Simulation summary

Q: What does MS-B86bl give for MoSi2-type Ti2Pd (I4/mmm) (-4.5% biaxial strain in the (100) plane, other dimensions held)?
A: The density of states within about 0.2 eV of the Fermi level is 0.582 states/eV per atom, the mean Fermi velocity is 4.400 10⁵ m/s, the energy relative to the unstrained cell is 78.63 meV/atom and the mean in-plane stress, positive in tension is -18.37 GPa.

Task: estimate the r2SCAN+rVV10 result for γ-TeO$_{2}$ (uniaxial strain ∥ [100]: -1.2%).
Answer: volume 15.0 Å³ per atom
Measurements on unstrained TeO2 (P212121) find a volume of 15.23 Å³/atom (diffraction).

Q: What does mBEEF give for orthorhombic AgSnSb$_{2}$ (Cmmm, no. 65) (remark: doubtful)?
A: The density of states within about 0.2 eV of the Fermi level is 0.471 states/eV per atom.

Task: estimate the hybrid DFT (HSE06) result for ScCu3 (P63/mmc).
Answer: volume 14.7 Å³ per atom